Simulation summary

At the the learned potential PET-MAD, at its own relaxed structure and not DFT's level, Ga<sub>7</sub>Ta<sub>3</sub>O<sub>6</sub> (space group #12) shows a volume V after geometry optimisation with a machine-learned force field of 16.50 A^3/atom, a ML-potential energy of formation for structures optimised with the same potential of -1.495 eV atom⁻¹ and a machine-learned force field energy above the hull of competing phases at MLFF-optimised geometries of 164 meV/atom. According to r2SCAN, the Mo<sub>2</sub>Re<sub>2</sub>H<sub>3</sub> (10-11) surface (space group #164) has a specific surface energy of 2.72 J m-2. According to r2SCAN+rVV10, Mo<sub>3</sub>PN<sub>4</sub> (space group #162) has a mass density of 6.92 g/cm³, an energy above the convex hull of competing phases of 73 meV/atom, a cohesion energy of 5.65 eV atom⁻¹ and a total DOS at the Fermi energy of 0.10 per eV per atom. Experiment gives HgIn2Te4 (I-4) a volume of 33.81 Å³/atom (diffraction). According to optB86b-vdW, HgIn<sub>2</sub>Te<sub>4</sub> (space group #166) has an atomic volume of 35.5 A^3/atom. According to r2SCAN, silica (SiO<sub>2</sub>) (space group #122) has a magnetic moment per atom of 0.00 μB per atom. According to r2SCAN, Y4GaN5 (space group P1) has a magnetic moment per atom of 0.00 μB per atom. At the r2SCAN level, Al<sub>3</sub>B<sub>7</sub>O<sub>12</sub>N<sub>2</sub> (space group #156) shows a high-frequency dielectric constant ε<sub>∞</sub> (r2SCAN) of 2.99. At the r2SCAN level, Tl<sub>5</sub>Si<sub>2</sub> (space group #14) shows a formation energy per atom of 0.05 eV atom⁻¹. At the r2SCAN level, Pr<sub>3</sub>Lu<sub>3</sub>CrSbTe (space group #58) (remark: 4f moments left out; the magnetic order is undecided) shows a maximum local magnetic moment of 3.88 μB, a saturation magnetisation μ_0M_s of 0.00 T, an absolute DOS spin polarization at E<sub>F</sub> of 0.00 % and an E(lowest non-FM order) − E(FM) of -2 meV per magnetic atom. According to r2SCAN, MgZrFe4 (space group F-43m) has an atomic volume of 14.4 A^3/atom. According to r2SCAN+rVV10, CsBi<sub>2</sub>VO<sub>6</sub> (space group #2) has a magnetic moment per atom of 0.00 μB per atom. At the r2SCAN level, the LiMn<sub>6</sub>O<sub>12</sub> (11-1) surface (space group #10) shows a specific surface energy of 0.91 J m-2.